Computed values

crystal  symmetry  method  result  lab value
Mo₃O₃Cl₁₁  No. 1  r²SCAN+U+rVV10  calculated smallest direct band-gap energy Eg,dir 0.66 eV  -
Li₈Sb₂O₈(O₂)  No. 2  hybrid DFT (HSE06)  calculated smallest direct band-gap energy Eg,dir 4.23 eV  -
half-Heusler ZrPdSn  -  hybrid DFT (HSE06)  calculated smallest direct band-gap energy Eg,dir 1.45 eV  -
K₂LiScF₆  No. 123  r²SCAN0  calculated smallest direct band-gap energy Eg,dir 8.58 eV; mass density 3.01 g/cm³; decomposition energy (negative if stable) 61 meV per atom  -
Fe₂MoO₄  No. 74  r²SCAN+U  calculated smallest direct band-gap energy Eg,dir 1.36 eV  -
MgAl₂O₄ spinel  No. 227  r²SCANh  calculated smallest direct band-gap energy Eg,dir 7.17 eV; mass density 3.61 g/cm³; decomposition energy (negative if stable) -42 meV per atom  density = 3.6 g/cm³ (spinel, 298 K)
GeP2  P-421m  DFT (r2SCAN)  calculated smallest direct band-gap energy Eg,dir 1.67 eV  -
KCaSb  No. 216  hybrid DFT (HSE06)  calculated smallest direct band-gap energy Eg,dir 2.25 eV  -
Cs₂Ba₃GeCl₄  No. 71  HSEsol  calculated smallest direct band-gap energy Eg,dir 0.45 eV; mass density 3.95 g/cm³; decomposition energy (negative if stable) 29 meV per atom  -
Ra2SbI  Fm-3m  HSEsol  calculated smallest direct band-gap energy Eg,dir 1.41 eV; mass density 7.28 g/cm³; decomposition energy (negative if stable) 52 meV per atom  -
γ-LiBO₂  -  r²SCANh  calculated smallest direct band-gap energy Eg,dir 9.17 eV; mass density 2.92 g/cm³; decomposition energy (negative if stable) -29 meV per atom  LiBO2 (P21/c): optical gap = 7.56 eV (vacuum-UV transmission cutoff); LiBO2 (phase not stated): density = 2.18 g/cm³ (298 K, monoclinic)
Ru₂Sn₃  No. 116  hybrid DFT (HSE06)  calculated smallest direct band-gap energy Eg,dir 0.13 eV  -